{"compound": "Sc3Fe2Ru6Ni", "space_group": "R-3m", "method": "DFT-PBEsol", "spin polarization around the Fermi energy [%]": -19.48, "largest local magnetic moment (spin contribution) [μB]": 1.940}
{"compound": "V2Fe3Ni4", "space_group": "C2/m", "method": "SevenNet-l3i5 (machine-learned potential)", "remark": "without LO-TO splitting", "ω_max(Γ) [cm-1]": 284}
{"compound": "SrFeAl2", "space_group": "P2_1/m", "method": "optB88-vdW", "calculated bandgap energy [eV]": 0.0}
{"compound": "CsNaBi2Ti4O12", "space_group": "Amm2", "system": "-1% biaxial strain in the (001) plane", "method": "MACE-MPA-0 (machine-learned potential)", "average volume per atom [Å³ per atom]": 15}
{"compound": "PtSe2O8", "space_group": "C2/m", "method": "TM", "calculated bandgap energy [eV]": 2.1}
{"compound": "TaS2", "space_group": "P-6m2", "method": "r2SCAN+D3(BJ)", "theoretical density [g/cm³]": 7.006, "mean nearest-neighbour distance [Å]": 2.467, "lattice parameter a [Å]": 3.321, "c [Å]": 24.32, "⟨d⟩ from the S site to its 3 NNs [Å]": 2.467, "observed": "TaS2 (hexagonal, P63/mmc): density = 6.86 g/cm³"}
{"compound": "YAg2Pb2", "space_group": "I4/mmm", "method": "SCAN+rVV10", "heat of formation [eV per atom]": -0.2}
{"compound": "TiN", "space_group": "P-6m2", "method": "DFT-r2SCAN", "density of electronic states g(E) within roughly 0.4 eV on either side of the Fermi level [states/eV per atom]": 0.417, "spin polarization around the Fermi energy [%]": 38.25, "largest local magnetic moment (spin contribution) [μB]": 0.633}
{"compound": "GeSb4Se7", "space_group": "P-3m1", "system": "at 2 GPa", "method": "DFT (LDA)", "average volume per atom [Å³ per atom]": 24}
{"compound": "SiHI3", "space_group": "P6_3", "system": "at 2 GPa", "method": "DFT-PBEsol", "calculated min. direct gap [eV]": 3.180}
{"compound": "In6GaAs7", "space_group": "R3", "system": "on the lattice of In6GaP7", "method": "DFT-PBEsol", "elastic stiffness constant C33 [GPa]": 143.9, "elastic stiffness constant C44 [GPa]": 24.05, "Hill-averaged Poisson ratio": 0.364, "longitudinal sound velocity v_l (polycrystalline) [km s⁻¹]": 4.559, "transverse wave speed c_T in a polycrystalline solid [km s⁻¹]": 2.110, "Debye characteristic temperature from elastic data [K]": 243.5}
{"compound": "Sc2Ga4AlInO12", "space_group": "C2", "system": "-1% uniaxial strain along [100]", "method": "DFT-PBEsol", "calculated min. direct gap [eV]": 2.821}
{"compound": "Ta2FeCu", "space_group": "P4/mmm", "method": "DFT-PBEsol", "remark": "without LO-TO splitting", "ω_max(Γ) [cm-1]": 190}
{"compound": "Cs2PdTeO6", "space_group": "P-3m1", "method": "DFT-PBEsol", "heat of formation [eV per atom]": -1.2}
{"compound": "CsVAs2O7", "space_group": "C2", "system": "+4.5% biaxial strain in the (010) plane, other dimensions held", "method": "PET-OMat-S (machine-learned potential)", "E_strain [meV per atom]": 15.53, "average of the two in-plane principal stresses (tension taken as positive) [GPa]": 2.569}
{"compound": "Fe3Co4Si", "space_group": "Cmmm", "method": "DFT-r2SCAN", "average volume per atom [Å³ per atom]": 11}
{"compound": "MnFe", "space_group": "Cmmm", "system": "-2.4% biaxial strain in the (010) plane", "method": "HSE12s", "calculated bandgap energy [eV]": 0.0}
{"compound": "LiNiI4", "space_group": "P2/m", "method": "DFT-HSE06", "calculated bandgap energy [eV]": 0.0}
{"compound": "ZrNb2Pt", "space_group": "Ama2", "method": "PET-MAD-S 1.6 (machine-learned potential)", "average volume per atom [Å³ per atom]": 18}
{"compound": "BaCoZn3", "space_group": "Pm-3m", "method": "SevenNet-l3i5 (machine-learned potential)", "remark": "without LO-TO splitting", "ω_max(Γ) [cm-1]": 306}
{"compound": "SnSi6CGe6", "space_group": "R3m", "method": "DFT-PBEsol", "density of electronic states g(E) within roughly 0.4 eV on either side of the Fermi level [states/eV per atom]": 0.112}
{"compound": "wilkmanite (Ni3Se4)", "method": "DFT-PBEsol", "average volume per atom [Å³ per atom]": 16, "observed": "volume = 16.79 Å³/atom (diffraction)"}
{"compound": "halite (NaCl)", "system": "+0.75% biaxial strain in the (110) plane", "method": "PET-OMAD-S (machine-learned potential)", "average volume per atom [Å³ per atom]": 22, "observed": "unstrained NaCl (Fm-3m): volume = 22.19 Å³/atom (diffraction)"}
{"compound": "SnCd2ZnSe4", "space_group": "P1", "method": "SCAN", "hole eff. mass (directional harmonic avg.) [m_0]": 0.712}
{"compound": "Hf2Ni3Si4", "space_group": "P-3m1", "method": "SCAN", "heat of formation [eV per atom]": -0.4}
{"compound": "RuNiPtGa", "space_group": "F-43m", "method": "SOGGA", "calculated bandgap energy [eV]": 0.0}
{"compound": "InB5N3P3", "space_group": "Cm", "system": "on the lattice of GaB5N3P3", "method": "DFT-r2SCAN", "mean nearest-neighbour distance [Å]": 1.685, "⟨d⟩ from the In site to its 5 NNs [Å]": 2.367}
{"compound": "Bi6S2Te7", "space_group": "C2/m", "method": "r2SCAN+D3(BJ)", "mean first-shell distance ⟨R⟩ for the Bi site [Å]": 3.073}
{"compound": "zinc-blende TiC", "space_group": "F-43m", "method": "GFN1-xTB (tight binding)", "Debye characteristic temperature from elastic data [K]": 464.9, "observed": "TiC (Fm-3m): Debye temperature = 935 K (300 K)"}
{"compound": "Fe3Sn2", "space_group": "R-3m", "system": "at 3 GPa", "method": "DFT-PBEsol", "volumetric strain [%]": -2.457}
{"compound": "ScAgNiGa", "space_group": "P-6m2", "method": "PET-OMat-S (machine-learned potential)", "average volume per atom [Å³ per atom]": 17}
{"compound": "CsGaCdCl6", "space_group": "P312", "method": "DFT-PBEsol", "elastic stiffness constant C33 [GPa]": 21.20, "elastic stiffness constant C44 [GPa]": 6.65, "Hill-averaged Poisson ratio": 0.340, "longitudinal sound velocity v_l (polycrystalline) [km s⁻¹]": 2.958, "transverse wave speed c_T in a polycrystalline solid [km s⁻¹]": 1.456, "Debye characteristic temperature from elastic data [K]": 154.6}